DFT results

Au1 Sn1 (Pnma, no. 62) | hybrid DFT (HSE06) | volume: 21.8 Å3/atom [observed: Au1 Sn1 (P63/mmc): volume = 22.35 Å³/atom (diffraction)]
Ag2 Ca1 (Imma, no. 74), (010) plane strained biaxially by +3% | MACE-MPA-0 (machine-learned potential) | volume: 24.9 Å3/atom [observed: unstrained Ag2 Ca1 (Imma): volume = 23.05 Å³/atom (diffraction)]
C1 Ge1 Si1 (P3m1, no. 156) | DFT (LDA) | volume: 13.4 Å3/atom
ordered BeSn₀.₅Si₀.₅P₂ (I-4, no. 82) | optB86b-vdW | volume: 18.3 Å3/atom
ordered Rb₀.₅Cs₀.₅ScSe₂ (P-6m2, no. 187) | TM | volume: 27.8 Å3/atom
PdAu4Sn (C2/m), +2.25% biaxial strain in the (010) plane | DFT (PBEsol) | volume: 17.5 Å3/atom
Si1 Ti1 Zr1 (Fmmm, no. 69) | SOGGA | volume: 16.8 Å3/atom
LaInO3 (P63/mmc), +1.2% biaxial strain in the (0001) plane | PET-OMat-S (machine-learned potential) | volume: 16.2 Å3/atom [observed: unstrained LaInO3 (Pnma): volume = 13.97 Å³/atom (295 K, diffraction)]
Sb2 Te5 (Fdd2, no. 43) | hybrid DFT (HSE06) | volume: 46.2 Å3/atom
RbKPdC2 (P3m1) | hybrid DFT (HSE06) | volume: 25.7 Å3/atom
delta-GaSe (P6₃mc, no. 186), uniaxially strained by -2% along [11-20] | r2SCAN+D3(BJ) | volume: 24.3 Å3/atom [observed: unstrained GaSe (P63mc): volume = 24.41 Å³/atom (diffraction)]
ordered ScSi₀.₅Ge₀.₅ (Pm, no. 6) | DFT (PBEsol) | volume: 18.1 Å3/atom
Ag1 Cu1 F6 (R-3, no. 148), (11-20) plane strained biaxially by +1.2% | DFT (r2SCAN) | volume: 12.7 Å3/atom
Ga2 S2 Se2 Sr1 (Cccm, no. 66) | DFT (r2SCAN) | volume: 25.6 Å3/atom
beta-MoSi2 (P6222), +2.4% biaxial strain in the (10-10) plane | BEEF-vdW | volume: 14.0 Å3/atom [observed: unstrained MoSi2 (I4/mmm): volume = 13.42 Å³/atom (diffraction)]
Be3 O2 S1 (Cmc2₁, no. 36) | vdW-DF3-opt2 | volume: 9.0 Å3/atom